DFT results

formula & symmetry & system & functional & remark & result & experiment \\
\hline
ZrNbCGa & P-3m1, #164 & - & DFT (LDA) & - & average volume per atom 15.1 Å3/atom & - \\
Ti4PAsBiSb & P2/m, #10 & ε_biax = -3% in the (001) plane & DFT-r2SCAN & - & electronic DOS in a window of about ±0.2 eV centered on the Fermi energy 0.641 states/eV per atom; E_strain 17.80 meV atom⁻¹; half-trace of the in-plane stress tensor (compression negative) -5.029 GPa & - \\
ordered Mg0.5Hg0.5Se0.75Te0.25 & R3m, #160 & ε_biax = +1% in the (11-20) plane & DFT-PBEsol & - & E_strain 1.205 meV atom⁻¹; half-trace of the in-plane stress tensor (compression negative) 0.675 GPa & - \\
AlB2N3 & Imm2, #44 & uniaxially strained by -1% along [010] & DFT-PBEsol & - & calculated bandgap 2.89 eV & - \\
L12 VRh3 & - & uniaxially strained by -2.4% along [001] & DFT (LDA) & without LO-TO splitting & ω_max(Γ) 253 cm⁻¹ & - \\
Cu2Ag & Fd-3m, #227 & - & DFT (LDA) & - & bulk modulus B0 160 GPa & - \\
HfMoSi & Fmmm, #69 & - & DFT-HSE06 & - & average volume per atom 16.1 Å3/atom & - \\
SnTe & R-3m & +1.5% biaxial strain in the (0001) plane, other dimensions held & rVV10 & - & lowest optical-branch frequency at the BZ center (negative for an imaginary mode) 40.79 cm⁻¹ & - \\
rock-salt strontium oxide & Fm-3m, #225 & biaxially strained by +1.6% in the (001) plane, cell otherwise fixed & r²SCAN+D3(BJ)-ATM & without LO-TO splitting & ω_max(Γ) 225 cm⁻¹ & unstrained SrO (Fm-3m): highest zone-centre phonon = 227 cm⁻¹ (infrared dielectric response) \\
aluminum monosulfide & P63/mmc, #194 & in the GaS lattice & rVV10 & without LO-TO splitting & ω_max(Γ) 475 cm⁻¹ & - \\
Ge2SnTe2S2 & Cm & - & rev-vdW-DF2 & - & electronic DOS in a window of about ±0.4 eV centered on the Fermi energy 0.409 states/eV per atom; G_VRH 10.54 GPa; Young's modulus E in the Hill approximation 28.54 GPa; maximum zone-centre vibrational frequency of the computational cell 248.1 cm⁻¹; Poisson's ratio (Voigt–Reuss–Hill average) 0.354; polycrystalline longitudinal sound velocity 3.010 km/s & - \\
CsCdHgGaSe4 & C2, #5 & - & r²SCAN+D4 & doubtful: it includes the strain energy of another functional's geometry & E_form -0.74 eV atom⁻¹ & - \\
TiIrRhIn & I-4m2, #119 & ε_biax = +0.5% in the (001) plane & DFT-r2SCAN & - & electronic DOS in a window of about ±0.2 eV centered on the Fermi energy 0.287 states/eV per atom; average band velocity magnitude at EF 6.379 10⁵ m/s; E_strain 0.636 meV atom⁻¹; half-trace of the in-plane stress tensor (compression negative) 1.405 GPa & - \\
AgRb2VO4 & I-42m, #121 & at p = 2.5 GPa & DD-RSH-CAM & - & calculated bandgap 5.88 eV & - \\
Mg3ZnO4 & P3m1 & +2% uniaxial strain along [0001], other dimensions held & BLYP & - & E_strain 3.055 meV atom⁻¹; uniaxial normal stress (compression negative) 3.784 GPa & - \\
rock-salt ScSe & Fm-3m & +0.75% biaxial strain in the (110) plane & DFT-PBEsol & - & lowest optical-branch frequency at the BZ center (negative for an imaginary mode) 234.0 cm⁻¹ & - \\
VTa2N3 & R32 & on the lattice of VW2N3 & MS-PBEl & - & calculated bandgap 0.00 eV & - \\
In2Ga3P3Se3 & Pmm2 & on the lattice of In2Ga3P3S3 & DFT-PBEsol & - & calculated bandgap 0.50 eV & - \\
Ag2In2TeSe3 & C2 & - & PET-OMAD-S+D3(BJ) (machine-learned potential) & - & G_VRH 12.49 GPa; Young's modulus E in the Hill approximation 34.74 GPa; Poisson's ratio (Voigt–Reuss–Hill average) 0.391; polycrystalline longitudinal sound velocity 3.381 km/s; vt (polycrystal) 1.433 km/s; Debye temperature ΘD from the average sound velocity 159.6 K & - \\
CaZrBi2 & R-3m, #166 & +2.4% [1-100] uniaxial strain, lateral dimensions fixed & DFT-r2SCAN & without LO-TO splitting & ω_max(Γ) 175 cm⁻¹ & - \\
Sr2SCl2 & R-3m, #166 & - & r²SCAN+D3(BJ) & - & E_form -2.72 eV atom⁻¹ & - \\
AlB2-type titanium diboride & P6/mmm, #191 & uniaxially strained by -1.5% along [11-20] & DFT-HSE06 & - & average volume per atom 8.3 Å3/atom & unstrained TiB2 (P6/mmm): volume = 8.55 Å³/atom (diffraction) \\
CaHe2TiF6 & Fm-3m, #225 & - & DFT (LDA) & - & average volume per atom 13.3 Å3/atom & - \\
ordered CaS0.5Se0.5 & P4/mmm, #123 & - & OFR2 & - & average volume per atom 23.9 Å3/atom & - \\
indium vanadate-V & - & ε_biax = +1.5% in the (100) plane & DFT-PBEsol & - & E_strain 3.622 meV atom⁻¹; half-trace of the in-plane stress tensor (compression negative) 3.505 GPa & - \\
bismuth niobate & C2/c, #15 & - & DFT (LDA) & - & calculated minimum vertical band gap 2.660 eV & BiNbO4 (P-1): optical gap = 3.36 eV (at an unstated temperature, by diffuse reflectance, on a polycrystal) \\
ZnGePAs & Cc, #9 & - & DFT-PBEsol & doubtful & static εr 15.8 & - \\
Mg3AgCu2 & P-3m1 & - & DFT-PBEsol & - & basal-plane resistivity scaling figure of merit (ρ0λ) 8.551 10⁻¹⁶ Ω m²; product of resistivity and electron mean free path along the c direction 8.636 10⁻¹⁶ Ω m²; Poisson's ratio (Voigt–Reuss–Hill average) 0.310; polycrystalline longitudinal sound velocity 4.725 km/s; vt (polycrystal) 2.481 km/s; Debye temperature ΘD from the average sound velocity 328.0 K & - \\
CdIn2SnN4 & I-42m & - & DFT-r2SCAN & - & average volume per atom 15.6 Å3/atom & - \\
ordered Hg0.5Zn0.5Se0.5Te0.5 & P3m1, #156 & - & PET-OMat-S (machine-learned potential) & - & E_form -0.34 eV atom⁻¹ & - \\
BaEu4Na & P4/mmm, #123 & - & DFT-r2SCAN & - & average volume per atom 46.0 Å3/atom & - \\
PbSnZn2Te4 & I-4, #82 & - & PET-OMAD-S (machine-learned potential) & - & average volume per atom 34.6 Å3/atom & - \\